Crystal	Symmetry	Case	Functional	Remark	Magnetic moment per atom [Bohr magnetons per atom]	observed
ZnMn3Te4	P-43m	on the lattice of ZnCd3Te4	HSE06	-	1.88	-
FeSeO4	Cmcm	-	PBEsol	not the ground state	0.35	-
Co3PdB2	Fmm2	-3% uniaxial strain along [001]	PBEsol	-	0.46	-
Sr2CrReO6	Fm-3m	+1% biaxial strain in the (001) plane, other dimensions held	PBE	doubtful	0.10	Sr2CrReO6 (Fm-3m): saturation moment per atom = 0.129 μB (film, magnetometry)
TaTiO4	P-4m2	at 12 GPa	RPBE	-	0.15	-
Al2Ni3	P4/mmm	+2.25% biaxial strain in the (001) plane	PBE	-	0.02	-
PtMnSr	Pmc2_1	-	PBE	-	0.00	-
CrLiS2	C2/m	+1.6% biaxial strain in the (001) plane	r²SCAN	-	0.00	-
MoVMn2O8	C2/m	-	PBE+U	-	0.75	-
ZrCo6Ge6	P6/mmm	-	PBE	-	0.00	-
perovskite CrLuO3	-	+3% biaxial strain in the (001) plane	HSE06	not the ground state	0.60	-
Ru2Ir5Co5	P3m1	-2.25% biaxial strain in the (0001) plane	r²SCAN	-	0.87	-
Ta4Cr4Si7	I4/mmm	-	PBE	-	0.00	-
MnFePtCo5	Pmmm	+2% uniaxial strain along [010]	SCAN	-	2.02	-
CuLiPO4	R-3	-	PBEsol	not the ground state	0.00	-
VHf2N3	Immm	spins ferromagnetic	PBE	-	0.22	-
Al3Co	R-3m	-	r²SCAN	-	0.21	-
Ti2VHfO8	Cmmm	-	TPSS	-	0.00	-
GaAg4Mn2Si	R-3m	-	TPSS	-	1.03	-
CdCoFeCr	F-43m	-	LDA	-	1.71	-
CuCo	P-6m2	+1.6% uniaxial strain along [11-20], other dimensions held	PBEsol	-	0.84	-
ZnEuSi	Immm	-0.8% biaxial strain in the (100) plane	PBEsol	-	2.32	-
GaMnB3O7	Cmme	-	r²SCAN	-	0.00	-
cubic GaV4S8	-	-	HSE06	-	0.38	saturation moment per atom = 0.062 μB
NiCdAu3Se4	P-43m	-	PBEsol	-	0.08	-
EuPtBi	P-6m2	at 2 GPa	r²SCAN	doubtful: the cell isn't fully relaxed	2.28	-
VSe	Cmcm	-	WC	-	0.00	-
AlNi2O4	I4_1/amd	-	PBE	not the ground state	0.00	-
FeBaO3	P6_3/mmc	+6.75% shear strain between [1-100] and [11-20]	r²SCAN	-	0.40	unstrained FeBaO3 (cubic perovskite, Pm-3m): saturation moment per atom = 0.7 μB (powder, in a saturating field, magnetisation)
Fe3TlO4	I4/m	-	PBE+U	-	0.00	-
L12 FeNi3	Pm-3m	+2% biaxial strain in the (001) plane	PBEsol	-	1.17	unstrained Fe0.25Ni0.75 (Pm-3m): saturation moment per atom = 1.22 μB (single crystal, 300 K, atomically ordered, volume magnetization)
VTaSe5	Pm	on the lattice of TaNbSe5	PBE	-	0.27	-